First-principles data

LDA predicts that cubic AsIn (space group #216) (-1.5% uniaxial strain along [111]) has a V/N of 27.2 A^3/atom. Experimentally, unstrained AsIn (F-43m) has a volume of 27.79 Å³/atom (diffraction). Stillinger-Weber (force field) gives Cd2SeTe (space group R3m) a G_H of 24.30 GPa, a Young's modulus (Voigt–Reuss–Hill average) of 62.26 GPa, a C11 of 81.61 GPa, a C12 of 31.44 GPa, a C13 of 28.70 GPa and a C33 of 86.11 GPa. PBE predicts that gallium aluminum nitride (GaAlN₂) (space group #156) (-1.5% biaxial strain in the (11-20) plane) has a lattice strain Δd/d_0 of the (112̄0) planes of 0.965 %. r2SCAN predicts that W3CP2 (space group R32) has a DOS near E_F (about ±0.2 eV) of 0.396 states/eV per atom, a G_H of 156.7 GPa, a Young's modulus (Voigt–Reuss–Hill average) of 397.8 GPa, a C11 of 439.2 GPa, a C12 of 178.7 GPa and a C13 of 203.7 GPa. PBEsol+SOC gives GePb₄Sn₃ (space group #3) (-2% uniaxial strain along [001]) a DOS near E_F (about ±0.2 eV) of 0.141 states/eV per atom. PBEsol predicts that tetragonal PbTiO3 (space group P4mm) has a mean nearest-neighbour distance of 1.991 Å, an a of 3.862 Å and a closest interatomic contact involving lead of 2.493 Å. Measurements on it find a = 3.903, c = 4.152 Å (tetragonal perovskite). PBEsol predicts that AlAsIn₂N₂ (space group #44) (on the lattice of In2GaN2As) has a mean nearest-neighbour distance of 2.085 Å and an average of the 2 shortest interatomic distances from the Al site of 1.902 Å. PBEsol predicts that β-N₄Si₃ (space group #176) (started as P63/m) has a minimum optical phonon frequency ω_min at the Γ point (imaginary modes negative) of 173.9 cm^-1 and an average high-frequency dielectric constant of 4.311. When N4Si3 (P63/m) is measured, the electronic permittivity is 4. SevenNet-l3i5+D3(BJ) (machine-learned potential) gives barium strontium titanium oxide (Ba₂SrTi₃O₉) (space group #25) (-2.4% uniaxial strain along [001]) a strain energy of 2.560 meV per atom and a uniaxial normal stress (compression negative) of -2.974 GPa. PET-OMAD-S+D3(BJ) (machine-learned potential) predicts that RbZn2AsSe (space group I-4m2) (remark: without LO-TO splitting) has a top zone-centre optical mode of 245 cm^-1. r2SCAN gives 1T-PtSe2 (space group P-3m1) (remark: doubtful) a DOS near E_F (about ±0.2 eV) of 0.184 states/eV per atom and an avg. Fermi velocity v_F of 3.835 10⁵ m/s. PBEsol gives tantalum silicide (Ta₂Si) (space group #140) (-1.5% biaxial strain in the (100) plane) a DOS near E_F (about ±0.2 eV) of 0.548 states/eV per atom, a strain energy of 8.077 meV per atom and an average in-plane stress (σ_xx + σ_yy)/2 (tensile > 0) of -5.609 GPa.